Q: What does revPBE give for Ga2NiRu (P4/mmm, No. 123) (remark: without LO-TO splitting)?
A: The highest zone-center phonon is 232 cm-1.

Q: What does PBE+D3(BJ) give for GeSSe (P2/m, No. 10) (remark: without LO-TO splitting)?
A: The highest zone-center phonon is 344 cm-1.

Q: What does PBE give for ordered MgS0.5Se0.25Te0.25 (P3m1, No. 156) (remark: without LO-TO splitting)?
A: The highest zone-center phonon is 375 cm-1.

When Si (P63/mmc) is measured, the highest zone-centre phonon is 516 cm⁻¹ (4-layer polytype, powder, Raman at room temperature).
Q: What does SevenNet-0 (machine-learned potential) give for hexagonal diamond Si (P63/mmc) (remark: without LO-TO splitting)?
A: The highest zone-center phonon is 413 cm-1.

Task: estimate the MACE-MPA-0 (machine-learned potential) result for Li2Mg2O5Sr2 (P-3m1, No. 164) (remark: without LO-TO splitting).
Answer: highest zone-center phonon 573 cm-1

Task: estimate the PET-OMAD-S (machine-learned potential) result for LuGaO3 (P63/mmc) (remark: without LO-TO splitting).
Answer: highest zone-center phonon 628 cm-1

Q: What does PET-OMAD-S (machine-learned potential) give for LiMoS2 (R-3m, No. 166) (remark: without LO-TO splitting)?
A: The highest zone-center phonon is 355 cm-1.

Task: estimate the MACE-MPA-0 (machine-learned potential) result for B20 OsSi (under biaxial strain of +1% in the (111) plane) (remark: without LO-TO splitting).
Answer: highest zone-center phonon 473 cm-1

Q: What does SevenNet-0 (machine-learned potential) give for NaSb2Se4Tl (C2/m, No. 12) (remark: without LO-TO splitting)?
A: The highest zone-center phonon is 164 cm-1.

Q: What does LDA give for Zr2N2S (P63/mmc) (+1.5% uniaxial strain along [1-100]) (remark: without LO-TO splitting)?
A: The highest zone-center phonon is 645 cm-1.

Measurements on Bi (R-3m) find a highest zone-centre phonon of 90 cm⁻¹ (rhombohedral, single crystal, 300 K, Raman scattering).
Task: estimate the PBE result for α-Bi (remark: without LO-TO splitting).
Answer: highest zone-center phonon 101 cm-1

Task: estimate the LDA result for ordered Sn0.5Si0.5C (P3m1, No. 156) (under biaxial strain of -2.25% in the (0001) plane) (remark: without LO-TO splitting).
Answer: highest zone-center phonon 822 cm-1